Computed values

KYAg₈ in C2/m, biaxially strained by -4.5% in the (001) plane, cell otherwise fixed by PBE → theoretical band gap 0.00 eV
NiI2 in C2/m by rVV10 → volumetric mass density 5.837 g/cc, average nearest-neighbour interatomic distance 2.762 Å, lattice constant a 6.891 Å, b 3.987 Å, cell parameter along the c axis 6.471 Å, interaxial angle β in the conventional cell 90.14 deg [expt.: a = 6.765, b = 3.919 Å (quoted from Kuindersma, on the paper's own axes); NiI2 (CdCl2 type, R-3m): density = 5.834 g/cm³ (298 K)]
RbMgVF6 in Imma by PBE+U → lattice constant a 7.299 Å, b 7.524 Å, cell parameter along the c axis 10.46 Å
RuNbS4, sheet by PBE → vacuum work function 5.01 eV